Simulation summary

PBEsol+D3 gives C$_6$H$_7$FO$_3$ (P1, no. 1) a theoretical bandgap of 4.93 eV. DFT (r2SCAN) predicts that BaScAgSe$_3$ (P2$_1$/m, no. 11) (-0.8% isotropic strain within the (001) plane) has a directionally averaged hole effective mass (harmonic mean) of 0.504 m₀, an energy relative to the unstrained structure of 0.836 meV/atom and an average in-plane normal stress (+ tensile, − compressive) of -0.572 GPa. DFT (LDA) predicts that Na$_2$TiFCl$_4$ (P4/mmm, no. 123) has a magnetization M of 0.12 Bohr magnetons per atom. hybrid DFT (HSE06) gives L10 FePt (P4/mmm) an average DOS within approximately ±0.2 eV of the Fermi level of 0.355 states/eV per atom, a spin polarisation in the vicinity of the Fermi level of -43.03 % and a maximum local spin moment of 3.372 Bohr magnetons. In the lab, it shows an ordered moment of 2.8 μB (for Fe, by neutron diffraction, on a bulk sample). SevenNet-l3i5 (machine-learned potential) gives Cu2ZnGeSe3Te (Cm) a shear modulus (VRH average) of 19.68 GPa, an aggregate Young's modulus Y (VRH) of 52.99 GPa, a Voigt-Reuss-Hill Poisson ratio ν$_{VRH}$ of 0.346, a polycrystalline longitudinal sound velocity of 3.904 km/s, a transverse elastic wave velocity in the polycrystal of 1.894 km/s and an elastic-constant Debye temperature T$_D$ of 220.2 K. PBEsol+DMFT predicts that MnCoGe (I4mm, no. 107) has a largest local d moment surviving at long times in the paramagnet of 2.459 Bohr magnetons and a largest unscreened (instantaneous) d-shell local moment of 2.923 Bohr magnetons. DFT-PBEsol gives Li$_2$CaPbCl$_6$ (R3, no. 146) ([0001] axis strained uniaxially by +3%) an electron band mass of 1.12 m₀. hybrid DFT (HSE06) predicts that NiAgAu$_2$In$_2$ (P3m1, no. 156) has an average DOS within approximately ±0.2 eV of the Fermi level of 0.243 states/eV per atom, a shear modulus (VRH average) of 21.97 GPa, an aggregate Young's modulus Y (VRH) of 61.42 GPa, an elastic modulus C$_{11}$ of 153.4 GPa, an elastic modulus C$_{12}$ of 120.4 GPa and an elastic modulus C$_{13}$ of 63.09 GPa. DFT (r2SCAN) predicts that Fe$_2$Pd$_3$ (Cmcm, no. 63) (FM configuration) has a theoretical bandgap of 0.00 eV. PET-OMAD-S (machine-learned potential) predicts that Ga$_4$AlAs$_2$Sb$_3$ (Imm2, no. 44) has an elastic-constant Debye temperature T$_D$ of 272.2 K. DFT-PBEsol gives TiCo$_4$Ge$_3$ (I4/mmm, no. 139) (+1.2% isotropic strain within the (001) plane) a (001) out-of-plane strain of -1.488 %. DFT-PBEsol predicts that MgTaCo$_2$ (Fm-3m, no. 225) has an elastic modulus C$_{12}$ of 137.1 GPa, an elastic modulus C$_{44}$ of 100.3 GPa, a maximum local spin moment of 0.540 Bohr magnetons, a Voigt-Reuss-Hill Poisson ratio ν$_{VRH}$ of 0.298, a polycrystalline longitudinal sound velocity of 5.384 km/s and a transverse elastic wave velocity in the polycrystal of 2.890 km/s. PET-OMat-S (machine-learned potential) gives TiWMo₂Co₁₂ (P6̄m2) a bulk modulus B of 222 GPa. hybrid DFT (HSE06) gives Ba2PtHgN (P4/mmm) (remark: without LO-TO splitting) a highest-frequency Γ mode without LO–TO splitting of 767 cm⁻¹. hybrid DFT (HSE06) gives AsNiO$_3$ (Pnma, no. 62) (remark: not the ground state) a maximum local spin moment of 1.693 Bohr magnetons. PET-MAD-S 1.6 (machine-learned potential) predicts that Cd$_2$Sn$_2$Sb$_3$P (C2, no. 5) has a formation energy per atom of -0.10 eV/atom.